First-principles data

AsNbO4 (space group Pmn21)
functional: MACE-MPA-0+D3(BJ) (machine-learned potential)
cell volume per atom: 15 A^3/atom

Rb2CO3 (space group P6_3/mcm, No. 193)
functional: DFT-r2SCAN
cell volume per atom: 17 A^3/atom
experimental value: Rb2CO3 (P21/c): volume = 17.97 Å³/atom (diffraction)

CdZn5S5Se (space group P3m1, No. 156), biaxially strained by -1% in the (11-20) plane
functional: PBE+D3
theoretical energy gap: 1.5 eV

In3Ga2AlN6 (space group P3m1, No. 156), [0001] axis strained uniaxially by +1%
functional: PET-MAD-S 1.6+D3(BJ) (machine-learned potential)
cell volume per atom: 13 A^3/atom

TiMoSi2 (space group P21/m), -2.4% uniaxial strain along [001]
functional: MACE-MPA-0 (machine-learned potential)
remark: doubtful: it relaxed to a cell whose proportions differ from the given one's by over 8%
E_strain: 3.435 meV atom⁻¹
uniaxial stress σ (positive in tension): -3.028 GPa

MnCl2, two-dimensional crystal, with the lattice vectors of CoCl2
functional: rVV10
VBM depth below vacuum: 6.3 eV

HfSn3Se8 (space group Cmmm), at 1 GPa
functional: rVV10
electronic DOS in a window of about ±0.4 eV centered on the Fermi energy: 0.355 states/eV per atom

GeSb2SeTe3, two-dimensional crystal, uniaxially strained by -1% along a shortest lattice vector
functional: DFT-HSE06
remark: doubtful: the k-points may have missed a band edge, or a crossing of bands
theoretical energy gap: 0.5 eV

Pb2BiTaO6 (space group Amm2, No. 38), +2.4% biaxial strain parallel to (001), zero out-of-plane strain
functional: DFT-PBE
mean nearest-neighbor separation: 2.088 Å
smallest first-neighbour distance of tantalum: 1.841 Å
longest Ta–X distance (X = first-shell neighbor): 1.954 Å

PdAu4 (space group C2/m), -1.5% biaxial strain in the (010) plane
functional: EAM (force field)
E_strain: 4.203 meV atom⁻¹
mean in-plane stress (negative in compression): -2.686 GPa

B2 LuAg
functional: vdW-DF-cx
electronic DOS in a window of about ±0.2 eV centered on the Fermi energy: 0.529 states/eV per atom
mean Fermi velocity ⟨vF⟩: 6.306 10⁵ m/s

SrCaAsI (space group Pmm2, No. 25)
functional: DFT-r2SCAN
hole eff. mass (directional harmonic avg.): 0.906 m_e